Calculated properties

Compound, Symmetry, Case, Functional, Remark, Result, experiment
TiCu, P-6m2, "(11-20) surface, 4.1 Å film", DFT (PBE), -, work function Φ 3.60 eV, -
(010)-oriented TlVO3 surface, Pbcm, 21.9 Å film, AM05, doubtful: it includes the strain energy of another functional's geometry, surface energy σ 0.19 J m-2, -
Li2SnN2, P-3m1, -, MACE-MPA-0 (machine-learned potential), -, volume 10.4 Å³ per atom, -
(11-20)-oriented InGaZnO4 surface, R3m, 8.2 Å film, MACE-MPA-0 (machine-learned potential), -, surface energy σ 1.01 J m-2, -
ordered GaP0.8As0.2, Cm, -, PET-MAD-S 1.6 (machine-learned potential), -, E_form -0.50 eV/atom, -
(11-20)-oriented Cd2PCl surface, P3m1, 8.6 Å film, DFT (r2SCAN), -, EA 4.28 eV, -
Al3P2As, Imm2, "Sn-on-Al substitution (SnAl) (next to 2 As and 2 P), 1 in 15", DFT (PBEsol), -, unit cell dimension a 3.931 Å; b-axis lattice constant 11.84 Å; unit-cell parameter c 5.536 Å; mean dopant-site bond length (CN = 4) 2.568 Å; change in average atomic volume 1.104 %, -
Cs3TlPb4Br12, Pm, -, DFT (PBE), -, electron band mass 0.64 m0, -
HfZrCN, P3m1, "S-on-N substitution (SN), 1 in 9", DFT (PBEsol), -, "near-Fermi-level density of states (DOS, window half-width ≈ 0.4 eV) 0.312 states/eV per atom", -
alpha-SnSe, Pnma, "sheet, 1 layer", DFT (r2SCAN), -, VBM depth below vacuum 4.58 eV, "SnSe (orthorhombic (GeS-type, Pnma)): ionisation energy 4.92 eV ((100) face, XPS secondary cut-off)"
InGaSc6N8, Fmm2, -, DFT-LDA, -, electron band mass 0.70 m0, -
(111)-oriented Al3Ag surface, Pm-3m, 4.7 Å film, RPBE, doubtful: it includes the strain energy of another functional's geometry, surface energy σ 0.63 J m-2, -